{"compound": "bare Si(100), with buckled dimers (p(2×2))", "system": "reaction PH3 → PH2* + H*, 1.18 nm² cell, gas at 10 Pa", "method": "transition-state theory on optB88-vdW//r²SCAN+rVV10", "remark": "r2SCAN+rVV10 missed its lab check on sticking probabilities; a by-product's leaving isn't counted; a lower path may exist; the product can fall back, so it assumes a further step that takes 1 s", "log10 of the net rate per site in s⁻¹, ignoring competing reactions (150 °C)": 4.6, "log10 of the net rate per site in s⁻¹, ignoring competing reactions (250 °C)": 4.6, "log10 of the net rate per site in s⁻¹, ignoring competing reactions (350 °C)": 3.6, "log10 of the net rate per site in s⁻¹, ignoring competing reactions (450 °C)": 1.6}
{"compound": "amorphous ternary oxide containing indium and zinc in a mole ratio of 1 to 1", "system": "O atom (bonded to 2 In and 2 Zn at 1.95 to 2.22 Å), quenched, defect-free, sample ID 1", "method": "HSE06 on r²SCAN geometries", "remark": "such values missed their lab check; a learned potential made the glass", "quadrupole coupling C_Q of ¹⁷O [MHz]": 2.96}
{"compound": "(Pb, F) co-doped rutile TiO2 with 1 Pb replacing Ti and 2 F replacing O in 8 formula units", "system": "most stable configuration found, fully relaxed cell, orthorhombic Imm2", "method": "HSE06 on r²SCAN+rVV10 geometries", "remark": "not checked against measurements", "computed band gap [eV]": 3.08}
{"compound": "HCl adsorbed on Co/Si-terminated CoSi2(110)", "method": "optB88-vdW//rev-vdW-DF2", "remark": "the same calculation in rev-vdW-DF2 missed its lab check", "adsorption energy (negative if bound) [eV]": -0.31}
{"compound": "freestanding (010)-oriented monoclinic HfO2 (P21/c) thin film with a thickness of 6 cation layers", "system": "biaxially strained by +3%, no adsorbates", "method": "r²SCAN+rVV10", "remark": "not checked against measurements; the k-mesh can miss a band edge", "electron affinity (from the bulk band edge, mean of both faces) [eV]": 3.58}
{"compound": "Mo (110), bare", "system": "HfCl4 adsorbed on a full inhibitor layer of acetylacetone (enol) (bound by Hacac → C5H7O2* + ½ H2; 3.3 per nm²), simulation cell cross-section 1.54 nm²", "method": "rev-vdW-DF2//r²SCAN+rVV10", "remark": "not checked against measurements", "molecular adsorption energy (negative if bound) [eV]": -0.41}
{"compound": "180° domain wall on the (21-30) plane in wurtzite ZnS", "system": "IDB*, kink density 1 per 2.5 cells, wall displacement via kink migration, εxx = εyy = -4% with z along the polar axis", "method": "LDA on r²SCAN+rVV10 geometries", "remark": "not checked against measurements", "wall energy [mJ/m²]": 272.4, "barrier for the whole wall to move one step [mJ/m²]": 136.3}
{"compound": "Ru(EtCp) adsorbed on Ru(10-11)", "method": "rev-vdW-DF2", "net Bader charge on the adsorbate [e]": 0.08, "work function change on adsorption (one adsorbate per 0.93 nm²) [eV]": -1.02, "highest harmonic wavenumber of the adsorbate [cm-1]": 3155}
{"compound": "Rh", "space_group": "Fm-3m", "system": "free-standing 1.32 nm thick (111) film, 6 atomic layers", "method": "PBEsol on rescaled r²SCAN geometries", "remark": "not checked against measurements", "excess energy over the bulk crystal (0 K) [eV/atom]": 0.311, "excess energy per nominal surface area (0 K) [J/m²]": 2.42}
{"compound": "gaseous SiH3Br", "method": "PBE0-D3(BJ)", "Si-H distance (centre to ligand) [Å]": 1.480, "Si-Br distance (centre to ligand) [Å]": 2.217, "intrinsic atomic orbital charge on the central Si [e]": 0.62, "Bader charge on the central Si [e]": 2.69}
{"compound": "Au diffusion along the Σ9 (221)[1-10] symmetric tilt grain boundary in fcc Cu", "method": "DFT (r2SCAN)", "remark": "this method missed its lab check; may depend on the cell's width", "activation energy including any defect formation (along [1-10]) [eV]": 0.95, "activation energy in the easiest direction minus the bulk's [eV]": -0.85, "activation energy in the easiest direction minus the bulk's, plus the segregation energy [eV]": -1.08}
{"compound": "AuCu3-type Ga3Lu", "expt.": "a = 4.169 Å (diffraction)", "method": "DFT (r2SCAN)", "lattice constant a [Å]": 4.162}
{"compound": "bare W(110)", "system": "reaction EtI → C2H4* + I* + H* (in which further bonds part too; EtI = iodoethane), 1.13 nm² cell, gas at 10 Pa", "method": "transition-state theory on optB88-vdW//r²SCAN+rVV10", "remark": "r2SCAN+rVV10 missed its lab check on sticking probabilities; a structure isn't fully relaxed", "Arrhenius activation energy of the reaction from the adsorbed state (250 °C) [eV]": 0.12, "log10 of the rate constant of the reaction from the adsorbed state in s⁻¹ (250 °C)": 11.4, "log10 of the reaction probability per collision (250 °C)": 0.0}
{"compound": "gas-phase formation of HfCl3I and AlClI2 from HfCl4 and AlI3 via ligand exchange", "method": "ωB97X-D3(BJ)", "Hf-Cl distance (reacting bond in the first reactant) [Å]": 2.31, "Hf-Cl Mayer bond order (reacting bond in the first reactant)": 1.17, "Hirshfeld charge on the Hf in the first reactant [e]": 0.66, "Al-I distance (reacting bond in the second reactant) [Å]": 2.43, "Al-I Mayer bond order (reacting bond in the second reactant)": 1.29, "Hirshfeld charge on the Al in the second reactant [e]": 0.35}
{"compound": "interstitial O at the (113) twin boundary in C54 TiSi2", "system": "1.4 solute atoms per nm², with a the shortest axis and c the longest", "method": "DFT (PBEsol)", "remark": "not checked against measurements", "segregation energy from the same sort of site in bulk TiSi2 (negative if bound) (most stable site) [eV]": -2.04}
{"compound": "m-phase Hf0.5Zr0.5O2 (P21/c) containing aluminum at 12.5% and tantalum at 12.5% of all cations", "system": "zero stress, one Hf12Zr12Al4Ta4O64 special quasirandom structure (SQS)", "method": "r²SCAN+rVV10", "mean static permittivity (at fixed strain)": 19.4, "lowest principal static permittivity (at fixed strain)": 16.2, "middle principal static permittivity (at fixed strain)": 20.2, "highest principal static permittivity (at fixed strain)": 21.8}
{"compound": "CH3CH(CH3)NCH2 adsorbed on Ni/Si-terminated NiSi(010) (axes b < a < c)", "method": "RPBE//rev-vdW-DF2", "remark": "the same calculation in rev-vdW-DF2 missed its lab check on binding energies", "harmonic free energy of adsorption at 10 Pa (200 °C) [eV]": 0.07, "harmonic free energy of adsorption at 10 Pa (300 °C) [eV]": 0.36, "harmonic free energy of adsorption at 10 Pa (400 °C) [eV]": 0.64}
{"compound": "an extra Al atom in organosilicate glass (SiCOH) with CH2 as a quarter of its bridges", "system": "charge 0, mean over cells' lowest sites", "method": "DFT (r2SCAN)", "remark": "not checked against measurements; the glass is a bond-switching model", "solution energy (against bulk Al) [eV]": 2.03, "solution energy (against a free Al atom) [eV]": -1.56}
{"compound": "gas-phase reaction SnH2Br⁻ → SnHBr + H⁻", "method": "ωB97M-V//ωB97X-D3(BJ)", "remark": "not checked against measurements", "dissociation energy at 0 K [eV]": 3.44}
{"compound": "a-InGaZnO (In:Ga:Zn = 5:1:6)", "system": "O atom (bonded to 2 In, 1 Ga and 1 Zn; 2.99 Å from the defect) at interstitial H (charge -1; as H on metal; nearest metals Zn at 1.7 Å, Zn at 1.7 Å, Ga at 2.8 Å, Zn at 3.0 Å and In at 3.1 Å)", "method": "HSE06 on r²SCAN geometries", "remark": "such values missed their lab check; a learned potential made the glass; usually not the lowest form at this charge", "quadrupole coupling C_Q of ¹⁷O [MHz]": 3.17}
{"compound": "(101)-oriented α-cristobalite SiO2 with a single-silanol surface concentration of 4.9 × 10¹⁴ cm⁻²", "system": "C atom (in C8H21HfN2; bonded to 2 H, N and C; C-N 1.46 Å, C-C 1.53 Å; one of 3 alike) of the adsorbed product of the step O-Hf(NEt2)3* → O-HfH(NEt2)2* + EtN=CHMe (earlier: Hf(NEt2)4 binds at O-H and loses NEt2 as HNEt2), 0.61 nm⁻² coverage", "method": "r²SCAN+rVV10", "remark": "the product may have lower forms", "bond length C-H [Å]": 1.10, "height above the adsorbate-free surface's top heavy atom [Å]": 2.0}
{"compound": "gaseous InMe3(NH2Me)", "method": "PBE0-D3(BJ)", "dipole moment [D]": 4.14, "HOMO energy [eV]": -6.44, "computed HOMO-LUMO gap [eV]": 5.82, "zero-point energy [kJ/mol]": 452.6, "standard entropy at 298 K [J/(mol K)]": 468, "harmonic wavenumber of the strongest infrared band [cm-1]": 970}
{"compound": "beta-Ga2O3", "system": "substitutional nitrogen on the oxygen site paired with an oxygen vacancy, in the lowest-lying minimum on its diffusion path", "method": "DFT (PBEsol)", "remark": "a rival form or path lies close; not checked against measurements", "relaxation volume (charge +1, Fermi level at the valence band top) [Å³]": 3.6, "relaxation volume (charge +1, Fermi level at the conduction band bottom) [Å³]": 11.0}
{"compound": "adsorbed CH3C on the Co/Si-terminated (100) surface of CoSi", "system": "cell cross-section 1.17 nm^2", "method": "rev-vdW-DF2", "remark": "not checked against measurements; the surface itself rearranges", "mean formation energy per adsorbate (8.5 per nm², against CH4(g) and H2(g)) [eV]": 2.39, "mean formation energy per adsorbate (10.2 per nm², against CH4(g) and H2(g)) [eV]": 2.60}